LDA run on Sn2GeSiO8 [Cmm2, orthorhombic] (remark: doubtful: it includes the strain energy of another functional's geometry) finished: ΔHf = -2.2 eV per atom
r²SCAN run on TiZrO4 (titanium zirconium oxide) [R-3m, rhombohedral] finished: ΔHf = -3.4 eV per atom [experiment: TiZrO4 (orthorhombic alpha-PbO2 type, disordered, Pbcn): formation enthalpy = -2015 kJ/mol (powder, 298 K, oxide-melt solution calorimetry with tabulated oxide enthalpies)]
PBE run on BiSbS3, two-dimensional structure, uniaxial strain of +0.75% in the sheet plane, transverse to the shortest primitive vector (remark: doubtful) finished: electron affinity χ = 5.3 eV
r²SCAN run on V3Ag2S6Te [P-62m, hexagonal], +2.4% strain along [1-100], no Poisson relaxation finished: DOS within ~0.4 eV of EF = 0.447 states/eV per atom, strain energy per atom = 4.482 meV/atom, tension-positive uniaxial stress = 3.494 GPa
MACE-MPA-0 (machine-learned potential) run on La5YO9 (lanthanum yttrium oxide) [P3m1, trigonal], +0.75% (11-20) biaxial strain finished: volume = 16 Å³/atom
PBEsol run on Mg3CuCl8 (magnesium copper chloride), two-dimensional structure finished: magnetic moment = 0.1 μB/atom
r²SCAN run on NaBa3N (sodium barium nitride) [P6_3/mmc, hexagonal] (remark: doubtful) finished: DOS within ~0.2 eV of EF = 0.681 states/eV per atom
PBEsol run on Au-Cu-In-Al compound Au2Cu2InAl [P-6m2, hexagonal], in the Co2Cu2InAl lattice finished: density of states at the Fermi level = 0.168 states/eV per atom
r²SCAN run on willemite-II silicon nitride [I-43d, cubic], shear strain of +3.38% between the [001] and [110] directions finished: theoretical smallest valence-to-conduction band gap at the same k-point = 4.559 eV [experiment: unstrained Si3N4 (Fd-3m): band gap = 4.85 eV (powder, soft X-ray emission and absorption)]
r²SCAN run on CdZnTe2 (cadmium zinc telluride) [R-3m, rhombohedral] finished: DOS within ~0.2 eV of EF = 0.392 states/eV per atom, Fermi-surface average of vF = 5.136 10⁵ m/s
r²SCAN+D3(BJ) run on Sb [Im-3m] finished: theoretical VBM–CBM gap = 0.0 eV [experiment: Sb (amorphous): band gap = 0.1 eV]
PBEsol run on HfGe2 [Cmcm], +1.5% shear strain between [010] and [001] finished: average nearest-neighbour interatomic distance = 2.660 Å, minimum first-shell coordination distance d_min of Ge = 2.581 Å, distance from germanium to the furthest atom in its first coordination sphere = 2.869 Å
PBEsol run on Sr2TiSnO6 (strontium titanium tin oxide) [P4/mmm, tetragonal], 8 GPa finished: relative change in volume ΔV/V0 = -4.183 %
LDA run on WSSe, two-dimensional structure finished: ionisation energy = 5.6 eV
PBEsol run on CdCo4O5 [Cm] finished: largest local magnetic moment (spin contribution) = 2.229 Bohr magnetons
r²SCAN run on HfSnS2Se2, two-dimensional structure (remark: doubtful) finished: work function = 6.3 eV